NaCuMnSe2 (No. 8), neutral selenium antisite on the copper site, supercell of 30 atoms
functional: hybrid DFT (HSE06)
calculated largest Eg near the Fermi energy: 0.684 eV
calculated highest occupied to lowest unoccupied eigenvalue gap: 0.273 eV
total spin moment per cell: 1 Bohr magnetons
largest on-site spin moment: 4.348 Bohr magnetons

La2W3O12 (No. 15), cadmium at the lanthanum position, on 1 of 4 sublattice sites
functional: DFT (r2SCAN)
remark: doubtful: the cell isn't fully relaxed
calculated largest Eg near the Fermi energy: 3.463 eV
calculated highest occupied to lowest unoccupied eigenvalue gap: 0.799 eV

Al6PAs5 (No. 21)
functional: DD-RSH-CAM
calculated largest Eg near the Fermi energy: 2.180 eV
calculated highest occupied to lowest unoccupied eigenvalue gap: 2.180 eV

BaHfP2O8 (No. 12), germanium at the phosphorus position, on 1 of 6 sublattice sites
functional: hybrid DFT (HSE06)
calculated largest Eg near the Fermi energy: 4.332 eV
calculated highest occupied to lowest unoccupied eigenvalue gap: 2.439 eV
total spin moment per cell: 1 Bohr magnetons
largest on-site spin moment: 0.803 Bohr magnetons

Zn2SnSe4 (No. 111), neutral interstitial zinc, supercell of 28 atoms
functional: hybrid DFT (HSE06)
calculated largest Eg near the Fermi energy: 0.638 eV

delafossite YCuO2 (No. 166), calcium at the yttrium position, on 1 of 7 sublattice sites
functional: optB86b-vdW
remark: doubtful: the moment doesn't fit the electron count, so bands are partly filled on this k-mesh
calculated largest Eg near the Fermi energy: 2.889 eV
calculated highest occupied to lowest unoccupied eigenvalue gap: 0.000 eV
experiment: undoped YCuO2 (phase not stated): optical gap 3.5 eV

1T-PtS2 (P-3m1), V substituting for Pt, 16.7% V
functional: r2SCAN+D3(BJ)
remark: doubtful: the moment doesn't fit the electron count, so bands are partly filled on this k-mesh
calculated largest Eg near the Fermi energy: 0.204 eV
experiment: undoped PtS2 (P-3m1): band gap 0.95 eV (layer-type structure)

ZnGaAlSe3Te (No. 1)
functional: DD-PBE0+SOC
calculated largest Eg near the Fermi energy: 2.468 eV
calculated highest occupied to lowest unoccupied eigenvalue gap: 2.468 eV

Cs3AgF4 (No. 71), neutral silver vacancy defect, supercell of 32 atoms
functional: hybrid DFT (HSE06)
calculated largest Eg near the Fermi energy: 3.386 eV
calculated highest occupied to lowest unoccupied eigenvalue gap: 0.574 eV
total spin moment per cell: 1 Bohr magnetons
largest on-site spin moment: 0.577 Bohr magnetons

monoclinic LaNbO4, indium at the niobium position, on 1 of 4 sublattice sites
functional: mBJ
remark: doubtful
calculated largest Eg near the Fermi energy: 3.082 eV
experiment: undoped LaNbO4 (monoclinic fergusonite, C2/c): band gap 4.35 eV (powder, UV-vis diffuse reflectance)

InGaPSb (No. 156), silicon at the phosphorus position, on 1 of 9 sublattice sites
functional: hybrid DFT (HSE06)
calculated largest Eg near the Fermi energy: 0.644 eV
calculated highest occupied to lowest unoccupied eigenvalue gap: 0.000 eV

La3MnAlS7 (No. 173), lutetium at the lanthanum position, on 1 of 6 sublattice sites
functional: HSEsol
remark: not the ground state
calculated largest Eg near the Fermi energy: 2.591 eV
calculated highest occupied to lowest unoccupied eigenvalue gap: 2.591 eV
total spin moment per cell: 10 Bohr magnetons
largest on-site spin moment: 4.477 Bohr magnetons

MgZnGa4O8 (No. 160), neutral oxygen vacancy defect (next to 4 Ga), supercell of 28 atoms
functional: hybrid DFT (HSE06)
calculated largest Eg near the Fermi energy: 1.626 eV
calculated highest occupied to lowest unoccupied eigenvalue gap: 1.626 eV
experiment: undoped MgZnGa4O8 (alloy, Fd-3m): band gap 4.75 eV (optical absorption)

Pb3CdSn2Se6 (No. 1), neutral selenium vacancy defect (next to 2 Cd, 2 Pb and 2 Sn), supercell of 24 atoms
functional: hybrid DFT (HSE06)
calculated largest Eg near the Fermi energy: 0.771 eV
calculated highest occupied to lowest unoccupied eigenvalue gap: 0.771 eV

AuCuSeS3 (No. 11), gallium at the selenium position, 25% Ga doping
functional: v2-sregTM
calculated largest Eg near the Fermi energy: 0.428 eV
calculated highest occupied to lowest unoccupied eigenvalue gap: 0.000 eV

Sb6STe8, neutral S-on-Sb antisite (site 3 of 3) in a sheet, 30-atom cell
functional: hybrid DFT (HSE06)
calculated largest Eg near the Fermi energy: 0.821 eV
calculated highest occupied to lowest unoccupied eigenvalue gap: 0.000 eV

MgCd6SeTe6 (R3m), Zn substituting for Cd (site 4 of 6), 16.7% Zn
functional: PBE0
calculated largest Eg near the Fermi energy: 2.229 eV
calculated highest occupied to lowest unoccupied eigenvalue gap: 2.229 eV

SrCa2TeO6 (R-3)
functional: DD-RSH-CAM
calculated largest Eg near the Fermi energy: 7.240 eV
calculated highest occupied to lowest unoccupied eigenvalue gap: 7.240 eV

SrCaNI (No. 186), tellurium at the iodine position, on 1 of 8 sublattice sites
functional: hybrid DFT (HSE06)
remark: doubtful: a missing or small moment may come from starting with too little spin, or none
calculated largest Eg near the Fermi energy: 2.820 eV
total spin moment per cell: 0.000 Bohr magnetons
largest on-site spin moment: 0.000 Bohr magnetons

ScSbSe2Te (No. 1), neutral scandium vacancy defect (next to 6 Se), supercell of 30 atoms
functional: DFT (LDA)
calculated largest Eg near the Fermi energy: 0.522 eV
calculated highest occupied to lowest unoccupied eigenvalue gap: 0.000 eV

TiMn2O6 (No. 162)
functional: hybrid DFT (HSE06)
remark: not the ground state
calculated largest Eg near the Fermi energy: 2.578 eV
calculated highest occupied to lowest unoccupied eigenvalue gap: 2.578 eV
largest on-site spin moment: 2.892 Bohr magnetons

monoclinic As2Te3
functional: hybrid DFT (HSE06)
calculated largest Eg near the Fermi energy: 0.771 eV
calculated highest occupied to lowest unoccupied eigenvalue gap: 0.771 eV
experiment: band gap 1.0 eV (298 K)

H4CuBO4Cl (No. 85)
functional: B1WC
calculated largest Eg near the Fermi energy: 2.638 eV
calculated highest occupied to lowest unoccupied eigenvalue gap: 2.622 eV
largest on-site spin moment: 0.746 Bohr magnetons

Cs2RbInI4 (No. 10), magnesium at the indium position, on 1 of 4 sublattice sites
functional: DFT (r2SCAN)
calculated largest Eg near the Fermi energy: 1.868 eV
calculated highest occupied to lowest unoccupied eigenvalue gap: 1.267 eV

Ca3SbBr3 (No. 221), neutral bromine antisite on the antimony site, supercell of 28 atoms
functional: hybrid DFT (HSE06)
calculated largest Eg near the Fermi energy: 2.692 eV
calculated highest occupied to lowest unoccupied eigenvalue gap: 0.000 eV

CdHgGeSe4 (No. 82), neutral mercury vacancy defect, supercell of 35 atoms
functional: hybrid DFT (HSE06)
remark: doubtful
calculated largest Eg near the Fermi energy: 1.071 eV

LiScTi2O6 (No. 146), bismuth at the titanium position (6-fold site), on 1 of 8 sublattice sites
functional: HISS
calculated largest Eg near the Fermi energy: 2.154 eV
calculated highest occupied to lowest unoccupied eigenvalue gap: 1.250 eV
total spin moment per cell: 1 Bohr magnetons
largest on-site spin moment: 0.185 Bohr magnetons

Ag2AuGaF6 (No. 12)
functional: hybrid DFT (HSE06)
calculated largest Eg near the Fermi energy: 2.840 eV
calculated highest occupied to lowest unoccupied eigenvalue gap: 2.840 eV

NiVO4 (C2/c)
functional: HISS
calculated largest Eg near the Fermi energy: 1.933 eV
calculated highest occupied to lowest unoccupied eigenvalue gap: 1.933 eV
largest on-site spin moment: 0.921 Bohr magnetons

Ca3SiO (No. 74)
functional: PBE0
calculated largest Eg near the Fermi energy: 1.068 eV
calculated highest occupied to lowest unoccupied eigenvalue gap: 1.068 eV
experiment: band gap 0.87 eV (powder, diffuse reflectance)

Sr4IrO6 (R-3c), Sn substituting for Ir, 1 in 4
functional: CAM-B3LYP
remark: doubtful: the cells may be in different spin or electronic states, so their differences needn't come from the stated change
calculated largest Eg near the Fermi energy: 3.362 eV
calculated highest occupied to lowest unoccupied eigenvalue gap: 3.362 eV
largest on-site spin moment: 1.460 Bohr magnetons

Mg3MoN4 (No. 31), sulfur at the nitrogen position (site 3 of 3), on 1 of 16 sublattice sites
functional: DFT (PBEsol)
calculated largest Eg near the Fermi energy: 2.478 eV
calculated highest occupied to lowest unoccupied eigenvalue gap: 0.196 eV